- RhFeHf2 in P4/mmm: GGA-PBEsol (remark: without LO-TO splitting) highest phonon wavenumber at q = 0 (without LO–TO splitting) 211 cm^-1
- Ga4SrO7 in C2/c, [001] axis strained uniaxially by +0.8%: MACE-MPA-0+D3(BJ) (machine-learned potential) (remark: without LO-TO splitting) highest phonon wavenumber at q = 0 (without LO–TO splitting) 766 cm^-1
- GaZn2La3 in P4/mmm, (100) in-plane biaxial strain of +1.5%: r²SCAN (remark: without LO-TO splitting) highest phonon wavenumber at q = 0 (without LO–TO splitting) 116 cm^-1
- GaAu2Y3 in P4/mmm, [100] axis strained uniaxially by +0.75%: MACE-MPA-0 (machine-learned potential) (remark: without LO-TO splitting) highest phonon wavenumber at q = 0 (without LO–TO splitting) 143 cm^-1
- Ta2Co in I4/mcm, +2% biaxial strain in the (110) plane: EAM (force field) (remark: without LO-TO splitting) highest phonon wavenumber at q = 0 (without LO–TO splitting) 284 cm^-1
- MgLiCsO2 in C2/m: MACE-MPA-0 (machine-learned potential) (remark: without LO-TO splitting) highest phonon wavenumber at q = 0 (without LO–TO splitting) 547 cm^-1
- Sn2MgBeAs4 in I-42m: GGA-PBEsol (remark: without LO-TO splitting) highest phonon wavenumber at q = 0 (without LO–TO splitting) 505 cm^-1
- Cd2Zn3S3Se2 in Imm2, +2% biaxial strain in the (010) plane: r²SCAN (remark: without LO-TO splitting) highest phonon wavenumber at q = 0 (without LO–TO splitting) 302 cm^-1
- HgZn2Se2Te in Cm: r²SCAN (remark: without LO-TO splitting) highest phonon wavenumber at q = 0 (without LO–TO splitting) 210 cm^-1
- ottemannite tin sesquisulfide in Pnma, (001) plane strained biaxially by -1.5%, remaining dimensions unchanged: r2SCAN+rVV10 (remark: without LO-TO splitting) highest phonon wavenumber at q = 0 (without LO–TO splitting) 329 cm^-1
- Hg3ZnS4 in Amm2: r²SCAN (remark: without LO-TO splitting) highest phonon wavenumber at q = 0 (without LO–TO splitting) 303 cm^-1
- AgNi2AlO4 in I-42m, +2.4% biaxial strain in the (110) plane: BEEF-vdW (remark: doubtful: the cells may differ in a second way, such as a distortion that only some of them made, so their differences needn't come from the stated change; without LO-TO splitting) highest phonon wavenumber at q = 0 (without LO–TO splitting) 673 cm^-1
- Rb2AsF5 in I4mm, at the lattice parameters of Cs2AsF5: GGA-PBEsol (remark: without LO-TO splitting) highest phonon wavenumber at q = 0 (without LO–TO splitting) 594 cm^-1
- KBr2 in C2/m, +4.5% biaxial strain in the (100) plane, other dimensions held: r²SCAN (remark: without LO-TO splitting) highest phonon wavenumber at q = 0 (without LO–TO splitting) 192 cm^-1
- α-titanium: r²SCAN (remark: without LO-TO splitting) highest phonon wavenumber at q = 0 (without LO–TO splitting) 170 cm^-1
- IrNi3Ta2 in R-3m: r²SCAN (remark: without LO-TO splitting) highest phonon wavenumber at q = 0 (without LO–TO splitting) 394 cm^-1
- KAsS2 in P-3m1: PET-OMat-S+D3(BJ) (machine-learned potential) (remark: without LO-TO splitting) highest phonon wavenumber at q = 0 (without LO–TO splitting) 286 cm^-1
- AlSc3N in Cmmm: GGA-PBEsol (remark: without LO-TO splitting) highest phonon wavenumber at q = 0 (without LO–TO splitting) 516 cm^-1
- Cd4S3Te in Cm, -0.5% uniaxial strain along [100]: GGA-PBEsol (remark: without LO-TO splitting) highest phonon wavenumber at q = 0 (without LO–TO splitting) 279 cm^-1
- MgCd4S2Se3 in R3m: r²SCAN (remark: without LO-TO splitting) highest phonon wavenumber at q = 0 (without LO–TO splitting) 322 cm^-1
- Hg2Zn4Se4TeS in Cm: GGA-PBEsol (remark: without LO-TO splitting) highest phonon wavenumber at q = 0 (without LO–TO splitting) 266 cm^-1
- HfZr2RuN4 in I4/mmm: PET-OMat-S (machine-learned potential) (remark: without LO-TO splitting) highest phonon wavenumber at q = 0 (without LO–TO splitting) 587 cm^-1
- Cu3VS3Se in R3m: PET-MAD-S 1.6 (machine-learned potential) (remark: without LO-TO splitting) highest phonon wavenumber at q = 0 (without LO–TO splitting) 424 cm^-1
- In4NAs3 in R3m, (0001) plane strained biaxially by -2.4%, remaining dimensions unchanged: GGA-PBEsol (remark: without LO-TO splitting) highest phonon wavenumber at q = 0 (without LO–TO splitting) 499 cm^-1
- Ca2SrBaP2O in I4mm, [001] axis strained uniaxially by +0.5%: MACE-MPA-0 (machine-learned potential) (remark: without LO-TO splitting) highest phonon wavenumber at q = 0 (without LO–TO splitting) 380 cm^-1
- ScLaGe2O7 in C2: SevenNet-0+D3(BJ) (machine-learned potential) (remark: without LO-TO splitting) highest phonon wavenumber at q = 0 (without LO–TO splitting) 792 cm^-1
- MgIn2O4 in Imma: r²SCAN (remark: without LO-TO splitting) highest phonon wavenumber at q = 0 (without LO–TO splitting) 666 cm^-1
- SeO2 (selenium dioxide) in P42/mbc, strained +1.5% in shear between [110] and [001]: r2SCAN+D3(BJ) (remark: without LO-TO splitting) highest phonon wavenumber at q = 0 (without LO–TO splitting) 943 cm^-1
- SnPb3SeTe3 in P4/mmm, (001) in-plane biaxial strain of +1%: GGA-PBEsol (remark: without LO-TO splitting) highest phonon wavenumber at q = 0 (without LO–TO splitting) 119 cm^-1
- CuTiB in P-3m1: GGA-PBEsol (remark: without LO-TO splitting) highest phonon wavenumber at q = 0 (without LO–TO splitting) 991 cm^-1
- stannite-type SnCdCu2Te4: PET-OMat-S (machine-learned potential) (remark: without LO-TO splitting) highest phonon wavenumber at q = 0 (without LO–TO splitting) 178 cm^-1; vs observed: highest zone-centre phonon 196 cm⁻¹ (powder, Raman)
- Al2Cd2Se3Te2 in P-3m1, at the lattice parameters of Mg2Al2Se3Te2: PET-OMAD-S+D3(BJ) (machine-learned potential) (remark: without LO-TO splitting) highest phonon wavenumber at q = 0 (without LO–TO splitting) 476 cm^-1